r2SCAN+rVV10 run on BaSe3S4 [P3] finished: formation energy = -0.58 eV per atom
DFT (r2SCAN) run on ScTiCu2As3 [R3m] finished: net magnetic moment = 0.00 μB per atom
a learned potential (on structures that it relaxed and DFT didn't) run on Ba10V6O25 [P-6], ion: Cu, by: interstitial, directions: 1 finished: migration barrier for interstitial Cu along the easiest path, by a learned potential = 2.58 eV
hybrid DFT (HSE06) run on KNaBiS2 [P-1] finished: theoretical band gap = 1.84 eV
DFT (r2SCAN) run on Ba5Ta4O15 [P-3m1] finished: theoretical band gap = 3.59 eV [expt.: band gap 3.98 eV (powder, UV-vis diffuse reflectance)]
DFT (r2SCAN) run on Mg3Co2Ge [Fd-3m] finished: net magnetic moment = 0.00 μB per atom
DFT (r2SCAN) run on Ta2OsIr4Pd [P4/mmm], (112) surface finished: surface energy = 2.72 J/m²
DFT (r2SCAN) run on Fe12CN2 [P312] finished: volume = 10.8 Å³ per atom
DFT (r2SCAN) run on Rb2AgSbO4 [P4/mmm], (210) surface finished: surface energy = 0.63 J/m²
hybrid DFT (HSE06) run on Pb4SF6 [R-3m] finished: theoretical band gap = 2.90 eV
r2SCAN+rVV10 run on strontium pyroniobate [P41212] (remark: with most of the surface rearranged) finished: mean surface energy of the equilibrium shape = 1.18 J/m², share of the equilibrium shape on its main form of face = 42 %, flatness of the equilibrium shape = 1.06, elongation of the equilibrium shape = 1, sphericity of the equilibrium shape = 0.94, formation energy of a 5 nm particle = -3.050 eV per atom
r2SCAN+rVV10 run on Na2LuBiTe4 [R-3m] finished: net magnetic moment = 0.00 μB per atom
DFT (r2SCAN) run on Sc3W8N16 [R-3m] finished: bulk modulus = 315 GPa
hybrid DFT (HSE06) run on N-YAM (Y4Si2O7N2) finished: theoretical band gap = 4.98 eV
DFT (r2SCAN) run on WMoSe2S2 [P-6m2] finished: electronic permittivity by r2SCAN = 11.81
hybrid DFT (HSE06) run on Mg4Ni3Ga2O10 [C2/m] finished: theoretical band gap = 4.29 eV
vdW-DF3-opt2 run on WSeS [R3m] finished: volume = 19.1 Å³ per atom
DFT (r2SCAN) run on Sc4Mg11Si [P21/m] finished: formation energy = -0.09 eV per atom
DFT (r2SCAN) run on MnIr3Ga2(1 1 0) surface [Immm] finished: work function = 4.72 eV
DFT (r2SCAN) run on Sc2TaPd9 [P4/mmm] finished: net magnetic moment = 0.00 μB per atom
r2SCAN+rVV10 run on Na3SbO [P-1] finished: formation energy = -1.05 eV per atom
r2SCAN+D4 run on Sb3SeS3 [P-1] finished: volume = 28.1 Å³ per atom
hybrid DFT (HSE06) run on MgCd3Sb8Si2Br16 [P-3m1] finished: theoretical band gap = 0.83 eV
DFT (r2SCAN) run on Ni3B [Pnma], (121) surface, no spin finished: work function = 5.07 eV